{"formula": "AgIn", "sg": "I41/amd", "xc": "PBEsol", "volume [Å³ per atom]": 19.8}
{"formula": "Zr3Al", "sg": "Pmmn", "xc": "r2SCAN", "volume [Å³ per atom]": 21.2, "measured": "Zr3Al (Pm-3m): volume = 21.18 Å³/atom (diffraction)"}
{"formula": "InAlBSb3", "sg": "Cm, monoclinic", "xc": "PET-OMat-S (machine-learned potential)", "volume [Å³ per atom]": 28.1}
{"formula": "Hg8S6TeSe", "sg": "Pm, monoclinic", "xc": "optB88-vdW", "volume [Å³ per atom]": 27.4}
{"formula": "In3Ga2Al2Sb7", "sg": "I-4m2, tetragonal", "xc": "PBEsol", "volume [Å³ per atom]": 31.2}
{"formula": "Hf2TaRu", "sg": "P4/mmm", "xc": "LDA", "volume [Å³ per atom]": 17.5}
{"formula": "ZnBiAsSe", "sg": "R3m, rhombohedral", "xc": "r2SCAN", "volume [Å³ per atom]": 29.7}
{"formula": "La2Rh4NiPdB2", "sg": "I4/mmm, tetragonal", "xc": "r2SCAN+rVV10+SOC", "volume [Å³ per atom]": 15.1}
{"formula": "CoPd5", "sg": "Cmmm, orthorhombic", "xc": "PET-OMat-S (machine-learned potential)", "volume [Å³ per atom]": 14.7}
{"formula": "Zr4Si2CN", "sg": "P-3m1, trigonal", "xc": "HISS", "volume [Å³ per atom]": 15.5}
{"formula": "Sn2HfGeN4", "sg": "Cm", "xc": "r2SCAN+D3(BJ)", "volume [Å³ per atom]": 15.2}
{"formula": "Cu3RhAl4", "sg": "Im-3m, cubic", "xc": "PET-OMat-S (machine-learned potential)", "volume [Å³ per atom]": 13.3}
{"formula": "TiO2-II", "sg": "Pbcn", "xc": "PBEsol+U", "volume [Å³ per atom]": 10.5, "measured": "TiO2 (P42/mnm): volume = 10.41 Å³/atom (diffraction)"}
{"formula": "Ti2Mo2C3", "sg": "C2/m, monoclinic", "xc": "PET-OMat-S (machine-learned potential)", "volume [Å³ per atom]": 11.4}
{"formula": "chalcopyrite MgGeAs2", "xc": "r2SCAN+D3(BJ)-ATM", "volume [Å³ per atom]": 24.4}
{"formula": "Ba4S3Te", "sg": "Pmmm", "xc": "MACE-MPA-0 (machine-learned potential)", "volume [Å³ per atom]": 36.4}
{"formula": "CsRhTe2", "sg": "R-3m", "xc": "r2SCAN", "volume [Å³ per atom]": 31.1}
{"formula": "FrAuSe", "sg": "Cmcm, orthorhombic", "xc": "LDA", "volume [Å³ per atom]": 37.7}
{"formula": "CaSnO2S", "sg": "P4mm, tetragonal", "xc": "PBEsol", "volume [Å³ per atom]": 16.9}
{"formula": "CuSn", "sg": "P21/m", "xc": "PET-OMat-S (machine-learned potential)", "volume [Å³ per atom]": 18.9, "measured": "CuSn (P63/mmc): volume = 19.33 Å³/atom (diffraction)"}
{"formula": "BI3", "sg": "P6_3/m, hexagonal", "case": "at 4 GPa", "xc": "HSE06+D3", "volume [Å³ per atom]": 30.5, "measured": "BI3 (P63/m) at ambient pressure: volume = 38.48 Å³/atom (diffraction)"}
{"formula": "Pb2Sn2Se2TeS", "sg": "Cm, monoclinic", "case": "+0.8% uniaxial strain along [010]", "xc": "PET-OMAD-S (machine-learned potential)", "volume [Å³ per atom]": 27.9}
{"formula": "LaTeF", "sg": "P-6m2, hexagonal", "xc": "PBEsol", "volume [Å³ per atom]": 23.4}
{"formula": "Au3BiSe4", "sg": "I-42m, tetragonal", "xc": "r2SCAN+rVV10", "volume [Å³ per atom]": 27.2}